NaGdS2 (R-3m): calculated and measured properties

Curie-Weiss temperature: calculated: DFT-r2SCAN -11 K | expt.: -1.9 K (from the magnetic susceptibility, on a powder)
Lattice constant a: calculated: DFT (LDA) 3.944 Å; DFT-PBEsol 3.981 Å | expt.: 4.014 Å (304 K, diffraction); 4.009 Å (α-NaFeO2 type, X-ray diffraction)
Net moment: calculated: DFT-r2SCAN 0 μB/atom; MS1 1.75 μB/atom; PBEsol+U+SOC 1.739 μB/atom; r²SCAN+rVV10 0 μB/atom; DFT-PBEsol 0 μB/atom; DFT-PBE 0 μB/atom; revPBE0 1.75 μB/atom; DFT (LDA) 1.75 μB/atom; DFT-HSE06 0 μB/atom | expt.: 1.8 μB (saturation moment per atom, powder, 0.5 K, SQUID magnetometry)
Volume: calculated: r²SCAN+rVV10 22.8 Å³/atom; DFT (LDA) 21.68 Å³/atom; MACE-MPA-0 (machine-learned potential) 23.6 Å³/atom; DFT-PBE 23.53 Å³/atom; DFT-HSE06 23.38 Å³/atom; DFT-r2SCAN 23.18 Å³/atom; PET-OMat-S (machine-learned potential) 23.53 Å³/atom; DFT-PBEsol 22.55 Å³/atom | expt.: 23.11 Å³/atom (304 K, diffraction)
Lattice constant c: calculated: DFT-PBEsol 19.71 Å; DFT (LDA) 19.32 Å | expt.: 19.958 Å (powder, diffraction); 19.87 Å (α-NaFeO2 type, X-ray diffraction)